Calculated properties

[HSE] CsBaSb (P-62m): calculated Eg^dir = 0.99 eV, calculated SOC-corrected band gap = 0.95 eV
[AMSET without the carriers' screening of phonons (r²SCAN's bands fitted to HSE06's, with spin-orbit coupling)] BiSbTe4 (P3m1), temperature: 600, bands: hse06, carriers: holes, doping: 19: hole mobility at 600 K (AMSET) = 5 cm2/V·s, second-best-axis μp at 600 K computed with AMSET = 6 cm2/V·s, fraction of hole scattering due to polar phonons in the pure crystal at 600 K = 80 %, intrinsic hole–polar-phonon scattering rate at 600 K = 143.0 per ps, hole mobility at p = 10¹⁹ cm⁻³ and 600 K (AMSET) = 4 cm2/V·s, AMSET-predicted p-type electrical conductivity at a carrier density of 10¹⁹ cm⁻³ and T = 600 K = 33 S/cm
[r²SCAN] HgP2 (Pna21), (110) surface: surface energy σ = 0.4 J m-2
[r²SCAN+rVV10] AuAlTe2 (I-42d): shear modulus of elasticity = 20 GPa, Young's modulus = 54 GPa
[r²SCAN] Mg4HfN4 (P2/m): shear modulus of elasticity = 65 GPa, Young's modulus = 168 GPa
[r²SCAN] KBiP2S6 (P2_1): heat of formation = -0.6 eV per atom
[r²SCAN+rVV10] CaAl2Sb2 (10-14) surface (R-3m): ionization potential (IP) = 3.6 eV
[r²SCAN] RaSiO3 (Pnma): calculated bandgap energy = 4.5 eV
[r²SCAN] ordered Ta0.5Nb0.5N (P6_3mc): theoretical density = 11.64 g/cm^3, atomisation energy per atom = 7.32 eV per atom, electronic DOS g(EF) = 0.097 per eV per atom
[r²SCAN] NaAgSbAs (Pna21), temperature: 300: lattice thermal conductivity κL in the c direction at 300 K from the phonon BTE with the r2SCAN functional = 0.97 W/m-K
[r²SCAN+rVV10] Ba2Y9P8 (R-3m): maximum zone-center phonon frequency without the nonanalytic correction = 323 cm⁻¹, minimum optical vibrational frequency = 15 cm⁻¹, ν(Ba) for oscillation in unison with its own images = 40 cm⁻¹
[r²SCAN+rVV10] PtSnSe (010) surface (Pca2_1): surface energy σ = 0.8 J m-2
[r²SCAN] V4SiC3 (10-12) surface (P6_3/mmc): surface energy σ = 1.9 J m-2
[r²SCAN] Mo2AlGe3 (C2): net spin moment = 0.1 μB per atom
[r²SCAN+rVV10, from the elastic constants] MgBeTe2 (I-42d): longitudinal sound velocity vl (polycrystalline average) = 4.25 km s⁻¹, transverse elastic wave velocity vt of the polycrystalline material = 2.29 km s⁻¹, elastic Debye temperature = 250 K
[r²SCAN] SrHf(BO3)2 (R-3), (0001) surface: surface energy σ = 0.9 J m-2
[r²SCAN] AgScO2 (R-3m): V/N = 13 Å3/atom
[vdW-DF-cx] Sn2WS2 (P-6m2): V/N = 22 Å3/atom
[GGA-PBEsol] MgPd5Te2 (I4/mmm): electron-phonon resistivity at 300 K along the direction of highest conductivity = 34.52 micro-ohm cm, ratio of the largest to the smallest principal resistivity = 1.28, electron-phonon resistivity at 77 K in the Ziman approximation = 7.59 micro-ohm cm, phonon-limited TCR at 300 K = 0.346 % per K, Drude transport lifetime τtr at T = 300 K = 8.8 fs, PBEsol plasma energy = 3.86 eV
[HSE] Pb4GeTe5 (R3m): calculated bandgap energy = 1.1 eV
[r²SCAN] CsFe4Te4 (Cmmm): V/N = 32 Å3/atom
[r²SCAN+rVV10] CaZnBr4 (Pnma): theoretical density = 3.82 g/cm^3, energy above the convex hull of competing phases = 34 meV atom⁻¹, atomisation energy per atom = 3.24 eV per atom
[r²SCAN] PdSi64 (P-43m), (100) surface: surface energy σ = 1.5 J m-2
[r²SCAN+U] SrLaMnNbO6 (011) surface (Pc) (remark: may be polar): surface energy σ = 1.2 J m-2
[HSE] PtGeS (Pca2_1): calculated Eg^dir = 2.00 eV, theoretical density = 9.83 g/cm^3, energy above the convex hull of competing phases = -172 meV atom⁻¹
[r²SCAN] Ir2Al3 (Immm): net spin moment = 0.0 μB per atom
[r²SCAN] Cs3TaNb2O6F6 (Pc): bulk modulus = 57 GPa
[r²SCAN+rVV10] rock salt lanthanum phosphide: V/N = 28 Å3/atom [observed: volume = 27.18 Å³/atom (diffraction)]
[Boltzmann equation in PET-MAD, on a structure that the potential relaxed and DFT didn't] Ba4Ru2O9 (P63/mmc), temperature: 300: MLIP-BTE fraction of phonon thermal conductivity arising from intermode tunneling at 300 K = 21.72 %, fraction of the scattering of heat-carrying phonons arising from four-phonon (4ph) processes at 300 K in a Boltzmann transport calculation with a machine learning interatomic potential (MLIP) = 11.2 %, cutoff MFP giving half of the total lattice thermal conductivity at 300 K by the BTE with a machine-learned force field = 7.6 nm, BTE-calculated a-axis lattice thermal conductivity κL at T = 300 K using a machine learning potential (MLP) = 1.24 W/m-K, κph,b (300 K, MLIP + BTE) = 1.24 W/m-K, c-axis phonon thermal conductivity κph at T = 300 K (Boltzmann transport equation, MLFF) = 0.97 W/m-K
[HSE] CdSc2S4 (Fd-3m): calculated Eg^dir = 1.96 eV, calculated SOC-corrected band gap = 1.93 eV [observed: optical gap = 2.3 eV (spinel, optical absorption), band gap = 2.3 eV (spinel)]
[PBE0] HfTiO4 (I41/amd): high-frequency dielectric constant = 4.28, frequency of the lowest-lying optic mode at the zone centre = 103 cm⁻¹, highest optical phonon frequency for q → 0 including the nonanalytic term = 940 cm⁻¹
[DD-RSH-CAM with spin-orbit coupling] pyrargyrite silver thioantimonite: calculated bandgap energy = 1.7 eV [observed: band gap = 1.9 eV (approximate)]